Computed values

Formula & Symmetry & Case & Functional & Result & measured \\
\hline
YZrN2 & P4/mmm, No. 123 & - & OFR2 & electronic density of states near the Fermi level (within about 0.2 eV) 0.223 states/eV per atom; mean magnitude of the group velocity on the Fermi surface 8.733 10⁵ m/s & - \\
β-WP2 & - & (100) plane strained biaxially by +2% & HSEsol+SOC & electronic density of states near the Fermi level (within about 0.2 eV) 0.128 states/eV per atom; elastic strain energy 16.62 meV per atom; mean biaxial stress (tension positive) 9.087 GPa & - \\
BaPd2Si & R-3m, No. 166 & - & DFT (PBEsol) & electronic density of states near the Fermi level (within about 0.2 eV) 0.590 states/eV per atom; mean magnitude of the group velocity on the Fermi surface 5.740 10⁵ m/s; G_Hill 22.18 GPa; Hill-averaged Young's modulus 60.34 GPa; C11 123.0 GPa; C12 66.55 GPa & - \\
SnSTe & P-6m2, No. 187 & same cell size and shape as TiSTe & r2SCAN+rVV10 & electronic density of states near the Fermi level (within about 0.2 eV) 0.365 states/eV per atom & - \\
Si3C & Imm2, No. 44 & (001) plane strained biaxially by -1.5% & TPSS & electronic density of states near the Fermi level (within about 0.2 eV) 0.156 states/eV per atom & - \\
Ba2Cu2CoO2S2 & I4/mmm, No. 139 & at a pressure of 9 GPa & DFT-LDA & electronic density of states near the Fermi level (within about 0.2 eV) 0.376 states/eV per atom; spin polarization ratio near the Fermi energy -51.04 %; largest on-site spin moment 1.429 Bohr magnetons & Ba2Cu2CoO2S2 (I4/mmm) at ambient pressure: ordered moment 4.45 μB (for Co, powder neutron diffraction) \\
KSi & P3m1, No. 156 & - & DFT-LDA & electronic density of states near the Fermi level (within about 0.2 eV) 0.374 states/eV per atom; mean magnitude of the group velocity on the Fermi surface 3.720 10⁵ m/s & - \\
Nb4Ta3Mo2 & P-3m1, No. 164 & - & LAK & electronic density of states near the Fermi level (within about 0.2 eV) 0.996 states/eV per atom & - \\